First-principles data

MoNbSe3Te in No. 156 | rev-vdW-DF2 | cell volume per atom 22.4 Å3/atom
PdK2C2 in No. 164, +2.4% [0001] uniaxial strain | LDA | cell volume per atom 22.5 Å3/atom
GaBP2 in No. 156 | WC | cell volume per atom 15.9 Å3/atom
CdHgSTe in No. 115 | Stillinger-Weber (force field) | cell volume per atom 29.1 Å3/atom
BN in No. 42 | rev-vdW-DF2 | cell volume per atom 8.9 Å3/atom; vs measured: BN (F-43m): volume = 5.91 Å³/atom (diffraction)
GeSn3O8 in No. 71 | WC | cell volume per atom 11.9 Å3/atom
AgK2SbBr6 in No. 225 | PBEsol | cell volume per atom 33.3 Å3/atom
Fe2Mn in No. 12 | MACE-MPA-0 (machine-learned potential) | cell volume per atom 10.7 Å3/atom
MoW2N3 in No. 38, biaxially strained by +2% in the (001) plane | PBEsol | cell volume per atom 10.3 Å3/atom
Na3PBr6 in No. 225, at a pressure of 1 GPa | PBE | cell volume per atom 30.2 Å3/atom
TaScPb2S6 in No. 12, +0.5% [100] uniaxial strain | PBE | cell volume per atom 23.2 Å3/atom
RuAl2 in Fddd, -1% uniaxial strain along [100] | PBEsol | cell volume per atom 13.7 Å3/atom
rhombohedral KAsF6 in R-3, +1.5% uniaxial strain along [11-20] | PBE | cell volume per atom 15.5 Å3/atom; vs measured: unstrained KAsF6 (R-3): volume = 14.17 Å³/atom (291 K, diffraction)
Bi3SbTe6 in Pm, +1.5% biaxial strain in the (001) plane | GFN1-xTB (tight binding) | cell volume per atom 30.6 Å3/atom
SnHfMg4O8 in No. 10 | r2SCAN | cell volume per atom 11.1 Å3/atom
NiPtCo2 in No. 65 | EAM (force field) | cell volume per atom 11.8 Å3/atom
GaAuSeTe in No. 24 | r2SCAN | cell volume per atom 27.4 Å3/atom
PtTiSe4 in No. 10, at a pressure of 2 GPa | PBE+D3(BJ) | cell volume per atom 19.9 Å3/atom
ScNi2Se3F in P-6m2 | PET-OMat-S (machine-learned potential) | cell volume per atom 17.0 Å3/atom
normal spinel SnMg2O4 | PBEsol+D3(BJ) | cell volume per atom 11.1 Å3/atom
Ge3Si in No. 115, -1% [001] uniaxial strain | rev-vdW-DF2 | cell volume per atom 22.9 Å3/atom
Bi3SbSe6 in No. 166 | optB86b-vdW | cell volume per atom 28.4 Å3/atom
Co5Ru in No. 38 | SevenNet-l3i5 (machine-learned potential) | cell volume per atom 11.5 Å3/atom
zinc-blende BeS, +1.5% [001] uniaxial strain | PBEsol | cell volume per atom 14.3 Å3/atom